According to vdW-DF2, sulvanite Cu₃NbSe₄ [#215] has a volume of 25.6 A^3/atom.

According to PBE0, Ag₈SnSe₆ [#31] (remark: it relaxed far from the starting structure) has a volume of 23.6 A^3/atom. In experiments on it, the volume is 22.80 Å³/atom (diffraction).

According to HSE06+D3, LuCoC2 [Amm2] has a volume of 10.9 A^3/atom.

At the r²SCAN level, CsSmCdSe3 [Cmcm] shows a volume of 33.0 A^3/atom. In experiments on it, the volume is 31.66 Å³/atom (153 K, diffraction).

According to B3LYP, MnSn2 [I4/mcm] has a volume of 24.6 A^3/atom. In the lab, MnSn2 (I4/mcm) shows a volume of 19.94 Å³/atom (157 K, diffraction).

According to GGA-PBEsol, alpha-NbO₂ has a volume of 11.6 A^3/atom. In the lab, it shows a volume of 11.68 Å³/atom (diffraction).

According to LDA, tetragonal Fe2B [I4/mcm] has a volume of 8.2 A^3/atom. Measurements on it find a volume of 9.24 Å³/atom (diffraction).

At the PBE+D3 level, CrB-type NiB shows a volume of 7.9 A^3/atom. In the lab, NiB (Cmcm) shows a volume of 8.02 Å³/atom (diffraction).